Simulation summary

Si2Ge5C (P-42m) by PBEsol => D(E) averaged from about 0.4 eV below to about 0.4 eV above EF 0.106 states/eV per atom, formation energy referenced to the P-43m phases of Si₃Ge₅ and Ge₅C₃ 92.17 meV atom⁻¹
orthorhombic La₂ThIr₃Cd₃ (Amm2) by PET-OMat-S (machine-learned potential) => V/N 23 A^3/atom
hexagonal AgCuAl₂(11-20) surface (P-6m2), d_slab = 5.7 Å by PBEsol => electron work function 4.3 eV
orthorhombic CrOCl (chromium(III) oxychloride) (Pmmn), ultrathin sheet, N = 2 layers by r²SCAN => orientationally averaged effective hole mass (harmonic average) 0.856 mₑ, max. atomic spin moment ms 2.909 Bohr magnetons
trigonal ordered LiCl₀.₅Br₀.₅(11-20) surface (P3m1), d_slab = 16.0 Å by PBEsol => calculated bandgap 5.2 eV
tetragonal In₂AlGaSb₄ (I-42m) by PBEsol => ΔEf -0.1 eV per atom
HfSSe, V(Hf)⁰ in a sheet, 36-atom simulation cell by LDA => VBM depth below vacuum 6.3 eV
TiHfCN (R3m), neutral N vacancy, 28-atom cell by PBE => D(E) averaged from about 0.4 eV below to about 0.4 eV above EF 0.283 states/eV per atom
trigonal AlBNP(11-20) surface (P3m1), d_slab = 9.5 Å by HSE06@PBE => electron affinity 3.1 eV
scheelite strontium tungstate(001) surface (I4₁/a), d_slab = 5.9 Å by r²SCAN => specific surface energy 0.5 J/m²
α-quartz silica(0001) surface, d_slab = 14.7 Å by HSE06@PBE => calculated bandgap 5.5 eV; vs experiment: bulk SiO2 (quartz, P3121): band gap = 9.0 eV (approximate)
ullmannite nickel antimony sulfide, V(S)⁰, pure-element reservoirs, 24-atom supercell by MACE-MPA-0 (machine-learned potential) => E_f 2.0 eV
Hf3C2N (I4/mmm), (110) surface, 4.6 Å film by PBEsol (remark: doubtful) => electron work function 2.8 eV
trigonal Cs₅RbCl₆ (P-3m1), I(Cl) (site 3 of 3), 1/18 substitution by PBEsol => lattice constant a 4.862 angstrom, cell length c 23.86 angstrom, mean dopant–neighbour distance over the 6 closest atoms 3.665 angstrom, change in average atomic volume 1.842 %
hexagonal BaNbO₃ (P6₃/mmc), V(Ba)⁰ (site 1 of 2), 30-atom simulation cell by LDA => average outward breathing displacement of the defect's nearest neighbours 0.039 angstrom, largest atomic shift in the host crystal 0.160 angstrom
Sr2HfZrO6 (P21/c) by MACE-MPA-0 (machine-learned potential) (remark: without LO-TO splitting) => highest-frequency Γ mode without LO–TO splitting 755 cm-1
monoclinic Ta₆NbRu₅Cu₂ (Pm), V(Ru)⁰ (site 1 of 5), 28-atom simulation cell by PBEsol => average outward breathing displacement of the defect's nearest neighbours -0.037 angstrom, largest atomic shift in the host crystal 0.419 angstrom
thortveitite-type indium disilicate(110) surface, d_slab = 10.4 Å by PBEsol => electron affinity 5.0 eV
hexagonal NbSiC₂ (P6₃mc), N(C) (next to 1 Nb and 3 Si), 1/16 substitution by r²SCAN => D(E) averaged from about 0.4 eV below to about 0.4 eV above EF 0.419 states/eV per atom
tetragonal Co₂ZrSi₂(100) surface (I4/mmm), d_slab = 7.4 Å by WC => D(E) averaged from about 0.2 eV below to about 0.2 eV above EF 1.006 states/eV per atom
Cd2ZnSeTe2 (P3m1), (11-20) surface, 4.4 Å film by WC => VBM depth below vacuum 5.5 eV
fcc lanthanum(001) surface, d_slab = 15.3 Å by PBEsol => electron work function 2.9 eV; vs experiment: La (P63/mmc): work function = 3.5 eV (photoelectric measurement)
hexagonal lithium phosphide(10-10) surface (P6₃/mmc), d_slab = 7.3 Å by HSE06 => calculated bandgap 1.0 eV
Sr2PbO4-type cadmium stannate(010) surface, d_slab = 15.2 Å by optB88-vdW => electron affinity 5.6 eV
rock-salt TiC (Fm-3m), (110) surface, 6.1 Å film by vdW-DF (remark: doubtful: it includes the strain energy of another functional's geometry) => specific surface energy 3.5 J/m²; vs experiment: TiC (Fm-3m): mean surface energy = 1.19 J/m² (polycrystal)
Ca2PbF6 (P-3m1), (10-10) surface, 10.4 Å film by SevenNet-0 (machine-learned potential) => specific surface energy 0.6 J/m²
orthorhombic ordered In₀.₈Ga₀.₂As (Imm2) by PET-MAD-S 1.6+D3(BJ) (machine-learned potential) => bulk modulus B0 58 GPa
LaBiOSe2 (P4/nmm) by PBEsol => V/N 24 A^3/atom
MnFe4B2Si (I4/mcm) by PET-OMat-S (machine-learned potential) => V/N 10 A^3/atom
HfSnS2Te2 (Pm), sheet, 2 layers by PBE+D3(BJ) => D(E) averaged from about 0.2 eV below to about 0.2 eV above EF 0.246 states/eV per atom
tetragonal TaGa₂Al(100) surface (I-4m2), d_slab = 3.8 Å by PBE => D(E) averaged from about 0.2 eV below to about 0.2 eV above EF 0.602 states/eV per atom
orthorhombic YSc₂N₃(010) surface (Immm), d_slab = 4.7 Å by HSE06 => VBM depth below vacuum 3.7 eV